DFT results

With GGA-PBEsol, we obtain for K2 Nb1 O6 Ta1 (#225) (remark: without LO-TO splitting) a highest zone-center phonon frequency of 900 cm⁻¹.
Experimentally, Si0.5Ge0.5 (diamond-type random alloy, Fd-3m) has a highest zone-centre phonon of 490 cm⁻¹ (film, 300 K, Raman scattering). Calculations on ordered Si0.5Ge0.5 (#51) (+1.2% biaxial strain parallel to (100)) with Tersoff (force field) (remark: without LO-TO splitting) yield a highest zone-center phonon frequency of 503 cm⁻¹.
Calculations on a sheet of SnSeTe (on the lattice of MoSeTe) with optB88-vdW (remark: without LO-TO splitting) yield a highest zone-center phonon frequency of 166 cm⁻¹.
With GGA-PBE, we obtain for ordered TiSi0.5Ge0.5 (#12) (+2% biaxial strain parallel to (001)) (remark: without LO-TO splitting) a highest zone-center phonon frequency of 320 cm⁻¹.